With DFT-PBE, we obtain for rhombohedral AgCrSe2 (R3m, No. 160) (+1% biaxial strain in the (0001) plane, other dimensions held) a total magnetic moment per atom of 0.75 Bohr magnetons per atom. When unstrained AgCrSe2 (hexagonal delafossite-type, polar R3m) is measured, the saturation moment per atom is 0.7 μB (single crystal, in a saturating field, pulsed-field magnetization).